DFT results

anatase HfO2, pressurized to 9 GPa by HSE06@PBE => calculated smallest direct gap 6.597 eV; vs lab value: HfO2 (monoclinic, P21/c) at ambient pressure: smallest direct gap = 5.61 eV (powder, 300 K, diffuse reflectance)
Al3Ga2In3P8 (#8), biaxially strained by -0.75% in the (001) plane by PBE0@PBE => calculated smallest direct gap 2.798 eV